First-principles data

crystal & symmetry & system & functional & volume [Å³/atom] & measured \\
\hline
ZnSiO$_{3}$ & Cmcm & - & rigid-ion Morse (force field) & 9 & ZnSiO3 (C2/c): volume = 11.05 Å³/atom (diffraction) \\
Y$_{8}$P$_{4}$TeSe$_{3}$ & Imm2 & at 2 GPa & r²SCAN & 24 & - \\